DFT results

A sheet of In2SeS (+4% uniaxial strain in its plane, at right angles to a shortest lattice vector, other dimensions held) was studied in DFT-PBEsol, where its IP equals 6.05 eV.
NiPtGe2 [P21/m, no. 11] (+1.5% biaxial strain in the (001) plane, other dimensions held) was studied in optB88-vdW, where its density of states within about 0.2 eV of the Fermi energy equals 0.388 states/eV per atom, its strain energy per atom equals 6.940 meV atom⁻¹ and its avg. in-plane stress (+ = tension) equals 4.424 GPa.
FeSi-type ruthenium monosilicide [P213, no. 198] was studied in PET-OMat-S (machine-learned potential) (remark: without LO-TO splitting), where its maximum zone-center phonon frequency (no LO-TO splitting) equals 430 cm^-1.
Al2InBP4 [P3m1, no. 156] was studied in DFT-PBEsol (remark: doubtful: it includes the strain energy of another functional's geometry), where its formation energy per atom equals -0.18 eV/atom.
Ti3SrBa2O9 [Cmmm, no. 65] (at 20 GPa) was studied in rigid-ion Morse (force field), where its mean atomic volume equals 11.4 Å3/atom.
Sn2Ag2Sr [I4/mmm, no. 139] was studied in DFT (LDA), where its cell length a equals 4.604 Å, its lattice parameter c equals 11.26 Å, its crystallographic density Dx equals 7.525 g/cm3 and its ⟨dNN⟩ equals 2.876 Å. Experiment gives it a = 4.67, c = 11.73 Å (diffraction).
Lu2SbBi [R-3m, no. 166] was studied in PET-OMat-S (machine-learned potential), where its bulk elastic modulus equals 55 GPa.
Within RPBE, SnTiPbSrO6 [Pmm2, no. 25] is found to have a calculated smallest direct gap of 2.909 eV.
Within SevenNet-0 (machine-learned potential), Al2ScYN4 [Pmm2, no. 25] (Pmm2 order with 62% unlike pairs) is found to have a mean atomic volume of 11.8 Å3/atom.
Within PET-MAD-S 1.6 (machine-learned potential), Ru5W4Ti [P4/mmm, no. 123] (+1.6% biaxial strain in the (001) plane) is found to have a strain energy per atom of 10.36 meV atom⁻¹ and an avg. in-plane stress (+ = tension) of 7.040 GPa.
SnZnO2 [P4mm, no. 99] was studied in r²SCAN+rVV10 (remark: doubtful: it includes the strain energy of another functional's geometry), where its formation energy per atom equals -1.30 eV/atom.
Within DFT-PBEsol, Zn5S3Se2 [R3m, no. 160] is found to have an electron effective mass of 0.14 m0.